Within GW (G0W0@LDA), BN (space group F-43m) is found to have a calculated smallest direct gap of 10.94 eV. In experiments on BN (hexagonal layered, P63/mmc), the smallest direct gap is 6.36 eV (film, 300 K, photocurrent excitation spectroscopy).
Within GW (G0W0@PBEsol), rock salt PbSe (space group Fm-3m) (+4.5% [001] uniaxial strain) is found to have a calculated smallest direct gap of 0.646 eV. As measured, unstrained PbSe (rocksalt, Fm-3m) has a smallest direct gap of 0.29 eV (300 K).
LiF (under an applied pressure of 10 GPa) was studied in GW (G0W0@PBE), where its calculated smallest direct gap equals 14.73 eV. In the lab, LiF (Fm-3m) at ambient pressure shows a band gap of 13.6 eV (direct).
zinc-blende ZnSe (space group F-43m) (+3% biaxial strain in the (110) plane) was studied in HSE03, where its calculated smallest direct gap equals 1.918 eV. When unstrained ZnSe (cubic, F-43m) is measured, the band gap is 2.6 eV.
ordered Sc0.5In0.5N (space group P4/mmm) was studied in DFT (r2SCAN), where its calculated smallest direct gap equals 1.315 eV.
InAl2P2As (space group I-4m2) (on the lattice of InAl2P2Sb) was studied in HSE06@PBE, where its calculated smallest direct gap equals 1.978 eV.
Within PBE0@PBE, rock salt BaTe (+0.75% [001] uniaxial strain) is found to have a calculated smallest direct gap of 3.288 eV.
Within SCAN, ordered Ge0.25Si0.75 (space group P-4m2) (-1.6% biaxial strain parallel to (001)) is found to have a calculated smallest direct gap of 0.916 eV.
zinc blende BP (space group F-43m) was studied in hybrid DFT (HSE06), where its calculated smallest direct gap equals 4.389 eV. Experiment gives BP (F-43m) a smallest direct gap of 4.25 eV (film, photo- and electroreflectance).
Within GW (G0W0@PBE), antifluorite Li2Te (space group Fm-3m) (under an applied pressure of 1.5 GPa) is found to have a calculated smallest direct gap of 4.820 eV.
wurtzite GeC (space group P63mc) (at 4.5 GPa) was studied in hybrid DFT (HSE06), where its calculated smallest direct gap equals 4.140 eV.
Within GW (G0W0@PBE), perovskite KMgF3 (space group Pm-3m) (+1.6% biaxial strain in the (001) plane) is found to have a calculated smallest direct gap of 11.53 eV.
Within DFT (PBEsol), ordered Sc0.5Al0.5N (space group P3m1) is found to have a calculated smallest direct gap of 3.271 eV.
Within PBE+D3, zinc blende BAs ((001) plane strained biaxially by +2.25%, remaining dimensions unchanged) is found to have a calculated smallest direct gap of 2.984 eV. Experimentally, unstrained BAs (zinc blende, F-43m) has a smallest direct gap of 4.12 eV (300 K, spectroscopic ellipsometry).
Within TASK, ordered In0.5Ga0.5As (space group P-4m2) (constrained to the InGaP2 lattice) is found to have a calculated smallest direct gap of 1.661 eV. Experiment gives In0.5Ga0.5As (alloy, F-43m) a band gap of 0.72 eV (polycrystal, 300 K, direct, n = 5e16 to 2.5e18 cm-3, photoconductivity).
Within MS2, wurtzite CdTe (space group P6_3mc) is found to have a calculated smallest direct gap of 1.053 eV. As measured, CdTe (P63mc) has a band gap of 1.47 eV (film, UV-Vis absorption).
Al2GaP2As (space group I-4m2) was studied in hybrid DFT (HSE06), where its calculated smallest direct gap equals 2.518 eV.
Within DFT (r2SCAN), calcite LuBO3 is found to have a calculated smallest direct gap of 6.141 eV.
Within GW (G0W0@PBE), B1 CaSe (+1.2% biaxial strain parallel to (001)) is found to have a calculated smallest direct gap of 4.641 eV. When unstrained CaSe (Fm-3m) is measured, the smallest direct gap is 4.9 eV (at an unstated temperature).
Within DFT (r2SCAN), scheelite-type MoBaO4 (space group I4_1/a) is found to have a calculated smallest direct gap of 4.435 eV. In the lab, it shows an optical gap of 4.5 eV (scheelite, powder, ball-milled 5 h at 500 rpm, crystallite size 24 nm, UV-Vis absorption).
Within HSE06@PBE, GaBNP (space group P3m1) (-1.5% biaxial strain in the (0001) plane) is found to have a calculated smallest direct gap of 1.404 eV.
Al2GaN3 (space group I4/mmm) was studied in GW (G0W0@PBE), where its calculated smallest direct gap equals 4.923 eV. Measurements on Al2GaN3 (alloy, P63mc) find a band gap of 4.87 eV (film, optical transmittance and reflectance).
Within WC, zinc blende AlP (under uniaxial strain of +2% in the [111] direction, other dimensions fixed) is found to have a calculated smallest direct gap of 2.855 eV. When unstrained AlP (zincblende, F-43m) is measured, the smallest direct gap is 3.63 eV (4 K, optical).
rock salt NaI was studied in DFT (PBEsol), where its calculated smallest direct gap equals 3.584 eV. Experimentally, NaI (Fm-3m) has a band gap of 5.8 eV.
SrGaSiH (space group P3m1) was studied in HSE06@PBE, where its calculated smallest direct gap equals 1.741 eV.
CsO (space group P63/mmc) was studied in PBE0@PBE, where its calculated smallest direct gap equals 4.723 eV.
Within PBE0@PBE, Al2GaP3 (space group I-4m2) (remark: doubtful: the k-mesh, or the interpolation on it, may be too coarse) is found to have a calculated smallest direct gap of 3.223 eV.
Li2O (space group Fm-3m) (+0.75% shear strain between [001] and [110]) was studied in GW (G0W0@PBE), where its calculated smallest direct gap equals 7.857 eV.
tetragonal PtS (under uniaxial strain of +3% in the [001] direction, other dimensions fixed) was studied in DFT (r2SCAN), where its calculated smallest direct gap equals 0.432 eV. Experimentally, PtS (tetragonal, B17, P42/mmc) has a band gap of 0.64 eV (polycrystal, thermal gap, p-type).
Ge2Si (space group I4_1/amd) was studied in hybrid DFT (HSE06), where its calculated smallest direct gap equals 1.073 eV.
AlBAs2 (space group P-4m2) (+2% biaxial strain in the (001) plane, other dimensions held) was studied in GW (G0W0@PBE), where its calculated smallest direct gap equals 1.286 eV.
antifluorite Na2Se (space group Fm-3m) (-2% biaxial strain in the (110) plane) was studied in HSE06@PBE, where its calculated smallest direct gap equals 2.972 eV.